Calculated properties

## CdSb2 in Pna2_1, orthorhombic
PET-OMAD-S (machine-learned potential) results
remark: without LO-TO splitting
highest-frequency Γ mode without LO–TO splitting: 177 cm⁻¹

## Li2BaSnTe2Se2 in Fmm2, orthorhombic
r2SCAN results
remark: without LO-TO splitting
highest-frequency Γ mode without LO–TO splitting: 327 cm⁻¹

## cubic ZnS
PBEsol results
remark: without LO-TO splitting
highest-frequency Γ mode without LO–TO splitting: 279 cm⁻¹
experiment: highest zone-centre phonon = 277 cm⁻¹ (Raman scattering at room temperature)

## LiCaZnF6 in P312
PBEsol results
remark: without LO-TO splitting
highest-frequency Γ mode without LO–TO splitting: 453 cm⁻¹

## In4N3P in P3m1, trigonal
PBEsol results
remark: without LO-TO splitting
highest-frequency Γ mode without LO–TO splitting: 538 cm⁻¹

## HfZnBi in I4/mmm, tetragonal, on the lattice of TiZnBi
PBEsol results
remark: without LO-TO splitting
highest-frequency Γ mode without LO–TO splitting: 198 cm⁻¹

## PbSiC in P-3m1
HSE06 results
remark: without LO-TO splitting
highest-frequency Γ mode without LO–TO splitting: 1439 cm⁻¹

## GaAl4N2P3 in I-4m2, tetragonal
PET-OMat-S (machine-learned potential) results
remark: without LO-TO splitting
highest-frequency Γ mode without LO–TO splitting: 577 cm⁻¹

## ScB4N5 in I-4m2, tetragonal
HSE06 results
remark: without LO-TO splitting
highest-frequency Γ mode without LO–TO splitting: 1181 cm⁻¹

## CaO in P6_3/mmc, hexagonal
r²SCAN+D4 results
remark: without LO-TO splitting
highest-frequency Γ mode without LO–TO splitting: 539 cm⁻¹
experiment: CaO (Fm-3m): highest zone-centre phonon = 295 cm⁻¹ (infrared dielectric response)

## IrSnSe4 in C2/m, monoclinic
rVV10 results
remark: without LO-TO splitting
highest-frequency Γ mode without LO–TO splitting: 199 cm⁻¹

## HfSn2O6 in P-31m
r²SCAN+D3(BJ) results
remark: without LO-TO splitting
highest-frequency Γ mode without LO–TO splitting: 732 cm⁻¹

## MgP4O8 in P-1, triclinic
HSE06 results
remark: without LO-TO splitting
highest-frequency Γ mode without LO–TO splitting: 1133 cm⁻¹

## Cu2ZnSnS3Se in P1, triclinic
r2SCAN results
remark: without LO-TO splitting
highest-frequency Γ mode without LO–TO splitting: 333 cm⁻¹

## Li2Ga in Cmcm, -1% uniaxial strain along [010]
HSE06 results
remark: without LO-TO splitting
highest-frequency Γ mode without LO–TO splitting: 416 cm⁻¹

## Sr6ZrO8 in Fm-3m, at 2 GPa
PBEsol results
remark: without LO-TO splitting
highest-frequency Γ mode without LO–TO splitting: 569 cm⁻¹